Computed values

| Formula | Space group | Case | Method | Remark | Result | experimental value |
|---|---|---|---|---|---|---|
| Ta4ZnGaC2 | P-6m2 | (11-20) facet, 6.2 Å film | SevenNet-l3i5 (machine-learned potential) | - | surface energy 2.2 J m⁻² | - |
| La2GaN3 | C2/c | (001) facet, 11.9 Å film | r²SCAN | - | CBM depth below vacuum 2.0 eV | - |
| HfCo2Al5 | I4/mmm | - | HSE06 | - | density of states within about 0.4 eV of the Fermi energy 0.233 states/eV per atom | - |
| Ga8Te3Se5 | Cm | sheet, 1 layer | LDA | doubtful: it includes the strain energy of another functional's geometry | E_form -0.4 eV/atom | - |
| Rb2PdSe2 | Immm | Ba substituting for Rb, 1 in 16 | r²SCAN | doubtful | substitutional energy -1.1 eV | - |
| SnAu | Pm-3m | - | PET-MAD-S 1.6 (machine-learned potential) | - | average volume per atom 22 A^3/atom | SnAu (P63/mmc): volume = 22.35 Å³/atom (diffraction) |
| ScNiSn | F-43m | - | LDA | - | density of states within about 0.4 eV of the Fermi energy 0.969 states/eV per atom | - |
| SrMg6Al2 | P4/mmm | neutral magnesium vacancy (VMg) (site 1 of 3), 72-atom cell, from the pure elements | WC | doubtful: it includes the strain energy of another functional's geometry | E_f 1.0 eV | - |
| NbW3S6Se2 | P-6m2 | neutral selenium vacancy (VSe), 36-atom cell | HSE06 | - | density of states within about 0.4 eV of the Fermi energy 0.150 states/eV per atom | - |
| Sr3Sn2O7 | Cmcm | - | SevenNet-0 (machine-learned potential) | - | E_form -2.4 eV/atom | - |
| Pt5Se7Te3 | P3m1 | neutral Pt vacancy (site 2 of 5), 45-atom cell | r2SCAN+D3(BJ) | - | average outward movement of the atoms coordinating the defect site 0.099 Å; max. displacement of host atoms 0.203 Å | - |
| In3AlP2Sb2 | Pm | Cd substituting for In (site 3 of 3), 1 in 12 | HSE06 | doubtful: it includes the strain energy of another functional's geometry | substitutional energy 0.6 eV | - |
| Ir4Mg3Si | Fmmm | - | r²SCAN | - | density of states within about 0.4 eV of the Fermi energy 0.336 states/eV per atom | - |
| hexagonal gadolinium(III) oxide | P-3m1 | nitrogen at the oxygen position (NO) (6-fold site), 1 in 18 | PBEsol | doubtful | lattice parameter along the a axis 3.701 Å; unit-cell edge length c 5.845 Å; average distance from the dopant site to its 6 nearest neighbors 2.584 Å; lattice volume change on a per-atom basis 0.131 % | - |
| SrSeO4 | P21/c | (001) surface, 10.4 Å film | PBEsol+D3(BJ) | - | IP 7.4 eV | - |
| A15 V3Pt | Pm-3n | - | r2SCAN-L | - | density of states within about 0.4 eV of the Fermi energy 1.234 states/eV per atom | - |